| formula | space group | system | functional | remark | result | experimental value |
|---|---|---|---|---|---|---|
| triclinic C10H14O4Pt | P-1 | at 2 GPa | HSE06+D3(BJ) | - | computed band gap 3.49 eV | - |
| tetragonal BaMn2As2O | P4/mmm | parallel spin alignment | DFT-PBEsol | - | lattice constant a 4.028 Å; density 6.518 g/cm³; mean distance to the nearest neighbour 2.399 Å | - |
| cubic ordered KCd0.5Zn0.5F3 | Fm-3m | - | optB88-vdW | - | Poisson's ratio (Hill average) 0.325; longitudinal speed of sound in a polycrystal 5.065 km/s; transverse speed of sound in a polycrystal 2.580 km/s; elastic Debye temperature 345.8 K | - |
| monoclinic Hg6S2SeTe3 | C2/m | - | DFT-PBEsol | - | density of states within about 0.4 eV of the Fermi level 0.458 states/eV per atom | - |
| rhombohedral Ga5N2Sb3 | R3m | - | PET-OMat-S (machine-learned potential) | - | lowest optical phonon at the zone centre (negative if imaginary) 32.19 cm⁻¹ | - |
| 27H-silicon carbide | - | uniaxial strain ∥ [11-20]: +1%, transverse dimensions constant | DFT-r2SCAN | - | energy relative to the unstrained cell 1.656 meV/atom; uniaxial stress, positive in tension 5.092 GPa | - |
| pyrochlore Gd2Mn2O7 | - | - | PBE+U | - | lattice constant a 10.13 Å | - |
| SmAsO4 | I41/a | +1.6% biaxial strain in the (001) plane | r²SCAN-L | - | net magnetic moment 0.83 μB/atom | - |
| Sc4RhAu2Ga | R-3m | - | DFT-PBEsol | - | formation energy -0.80 eV/atom | - |
| triclinic MnTiF6 (manganese hexafluorotitanate) | P-1 | -3% (010) biaxial strain, out-of-plane dimension fixed | DFT-HSE06 | - | computed band gap 3.33 eV | - |
| tetragonal AuGaGeSe4 | I-4 | - | DFT-PBEsol | - | formation energy -0.30 eV/atom | - |
| hexagonal Ca2In | P-62m | - | r²SCAN+SOC | - | volume 33.0 Å³/atom | Ca2In (Pnma): volume 32.53 Å³/atom (diffraction) |
| trigonal RhSeBr | P3m1 | - | PBEsol+DMFT | - | computed band gap 1.05 eV | - |
| cubic ZnNbF6 | Fm-3m | - | DFT-PBEsol | doubtful: the average over energy may be far from the value at the Fermi level itself, and can even change the other way | density of states within about 0.2 eV of the Fermi level 1.821 states/eV per atom | - |
| monoclinic La8Sb3As2S3 | C2/m | +0.5% [001] uniaxial strain | DFT-PBEsol | - | volume 29.1 Å³/atom | - |
| CaCdPH | P63mc | - | DFT (LDA) | - | hole mass (harmonic mean over directions) 0.563 m_e | - |